DFT results

Ni$_{5}$Zn (No. 189) | MACE-MPA-0 (machine-learned potential) | formation energy -0.06 eV per atom
SrCu7O12 (Im-3) | MACE-MPA-0 (machine-learned potential) | modulus of rigidity (Hill average) 54.34 GPa | Hill Young's modulus E$_{H}$ 145.8 GPa | elastic tensor component C$_{11}$ 223.8 GPa | elastic tensor component C$_{12}$ 117.7 GPa | elastic tensor component C$_{44}$ 55.23 GPa | ν$_{H}$ 0.341
BaSmFe2O5 (#123) | SevenNet-0 (machine-learned potential) | softest optical mode frequency at q = 0 (negative if unstable) -155.4 cm^-1
CaCrRh2 (P4/mmm), at 3 GPa | HSE06 | total magnetic moment per atom 0.73 μ_B/atom
GaPdCa (No. 14) | PBEsol | formation energy -0.73 eV per atom
CuCo$_{3}$CaB (No. 191), +0.75% biaxial strain in the (0001) plane | r²SCAN | mean density of states in a window of roughly ±0.4 eV centred on E$_{F}$ 0.746 states/eV per atom | DOS spin polarization near E$_{F}$ -60.12 % | maximum spin magnetic moment on a single atom 1.089 μ_B
PtFe$_{2}$Ti$_{3}$ (No. 123) | rSCAN | mean density of states in a window of roughly ±0.2 eV centred on E$_{F}$ 0.586 states/eV per atom
CoGdC$_{2}$ (No. 9) | PBEsol | formation energy -0.42 eV per atom
CdCs$_{2}$F$_{4}$ (No. 139) | HSEsol | bulk modulus K 39 GPa
Hg$_{6}$MgS$_{7}$ (No. 160) | HSE06 | D$_{calc}$ 6.739 g/cm³ | mean nearest-neighbour distance 2.540 angstrom | unit cell dimension a 4.172 angstrom | unit-cell edge length c 71.22 angstrom | mean bond length between the Hg site and its 4 nearest neighbours 2.563 angstrom
RbCsO$_{2}$ (No. 15) | SevenNet-l3i5 (machine-learned potential) (remark: without LO-TO splitting) | highest Γ-point phonon frequency 761 cm^-1
AlNi (C2/m), -3% biaxial strain in the (001) plane | MACE-MPA-0 (machine-learned potential) | cell volume per atom 12.6 Å3/atom [observed: unstrained AlNi (Pm-3m): volume 11.96 Å³/atom (diffraction)]
HgCr2O4 (I41/amd), -3% biaxial strain in the (100) plane | PBEsol | maximum spin magnetic moment on a single atom 2.299 μ_B | E(ε) − E(0) 14.16 meV atom⁻¹ | mean biaxial stress (tension positive) -6.667 GPa [observed: HgCr2O4 (Fd-3m): ordered moment 1.74 μB (for Cr, assuming a single magnetic phase, at a low temperature, by neutron diffraction, on a polycrystal)]
ZnCd$_{2}$Mg$_{2}$S$_{5}$ (No. 160), on the lattice of Mg2Cd2ZnSe5 | r²SCAN | calculated band gap 1.32 eV
MgCs$_{2}$H$_{4}$ (No. 139) | LDA | cell volume per atom 17.7 Å3/atom [observed: MgCs2H4 (Pnma): volume 23.59 Å³/atom (diffraction)]
CO$_{2}$ (No. 136) | LDA | calculated band gap 6.51 eV